SevenNet-l3i5 (machine-learned potential) gives L12 VNi3 (space group Pm-3m) an incompressibility of 219 GPa.
HSE06 hybrid DFT predicts that GeNbSi2C3Sn (space group Cm, #8) has a lowest zone-center optical phonon frequency (negative if imaginary) of 125.8 cm-1.
GGA-PBEsol predicts that Ba2TlVO6 (space group Fm-3m, #225) (remark: without LO-TO splitting) has a highest-frequency Γ mode without LO–TO splitting of 748 cm-1.
When NiSi (Pnma) is measured, the formation enthalpy is -86.3 kJ/mol, or -0.447 eV/atom. OFR2 predicts that nickel monosilicide (space group P4/nmm, #129) has an E_form of -0.43 eV per atom.
PET-OMAD-S (machine-learned potential) predicts that Pb3SSe2 (space group P-3m1) (remark: without LO-TO splitting) has a highest-frequency Γ mode without LO–TO splitting of 180 cm-1.
r2SCAN meta-GGA predicts that Sc6AlGaSi4 (space group C2/m, #12) (+1.6% (001) biaxial strain, out-of-plane dimension fixed) has a density of states within about 0.4 eV of the Fermi energy of 0.522 states/eV per atom, a strain energy of 7.496 meV/atom and a half-trace of the in-plane stress tensor (compression negative) of 3.830 GPa.
PET-MAD-S 1.6 (machine-learned potential) gives La2GaSi2 (space group Immm, #71) an incompressibility of 49 GPa.
PET-OMat-S (machine-learned potential) predicts that MnZnSi (space group I4/mmm, #139) (remark: without LO-TO splitting) has a highest-frequency Γ mode without LO–TO splitting of 412 cm-1.
r2SCAN meta-GGA predicts that Mg2Hg4Se3S3 (space group P1) has a ρ of 6.177 g/cm³, a mean nearest-neighbour distance of 2.521 angstrom, a cell length a of 6.896 angstrom, a cell length b of 7.292 angstrom, a lattice constant c of 7.296 angstrom and a mean distance d_avg of the 4 nearest atoms from the Mg site of 2.498 angstrom.
sX-LDA gives LaCuSi (space group P-6m2, #187) a calculated energy gap of 0.00 eV.
GGA-PBEsol predicts that ordered Si0.5Sn0.5 (space group P-6m2, #187) ((0001) in-plane biaxial strain of +2%) (remark: without LO-TO splitting) has a highest-frequency Γ mode without LO–TO splitting of 428 cm-1.
HSE06 hybrid DFT gives Sn2Sb2STe4 (space group P-3m1, #164) an effective mass of electrons of 0.12 mₑ.